First-principles data

* olivine-type MgAl2S4: HSE06 calculated energy band gap 4.1 eV [measured: optical gap = 4.33 eV (at 13 K, by optical absorption, on a single crystal)]
* Na2Ni3O5 in P-1: r²SCAN+U+rVV10 magnetization M 0.0 μ_B/atom
* ScTa4C4 in I4/m, (001) slab: r2SCAN E_surf 2.0 J/m^2
* SrLaCl5 in C2/c, (111) slab: r2SCAN E_surf 0.3 J/m^2
* AgIr2S4 in Fd-3m, neutral S vacancy, S-rich: r2SCAN energy of formation 2.4 eV
* Fe5Ir in Cmmm: r2SCAN largest local moment 2.99 μ_B, absolute value of the spin polarization at EF 40 %, ferromagnetic stabilization energy relative to the lowest competing magnetic order 165 meV per magnetic atom
* ScInSn in Cmcm, (010) slab: r2SCAN (remark: on the ScSn side of (010), with the saddle 0.62 eV below the gas) DFT-r2SCAN reaction barrier for CO2 dissociation starting from the free molecule and clean surface 0.00 eV
* MnTa4C2S4 in R-3m, (0001) surface, slab: large: the study of adsorption in HSE06+D4 (starting from r²SCAN+rVV10's structures) adsorption energy E_ads of CO calculated using HSE06 with the D4 dispersion correction -0.12 eV